Simulation summary

Mn1 Ru2 V1 (Fm-3m) by DFT-r2SCAN -> enthalpy of formation -0.29 eV per atom
GeAsSe (C2/m) by r2SCAN+D4 -> volume per atom 28.4 Å³ per atom; vs experiment: GeAsSe (Pnna): volume = 24.94 Å³/atom (diffraction)
Ce1 Ge2 Li4 (R-3m) by DFT-HSE06 -> calculated minimum direct band gap 0.82 eV
H5 La1 Ru1 (Immm) by DFT-r2SCAN -> volume per atom 9.7 Å³ per atom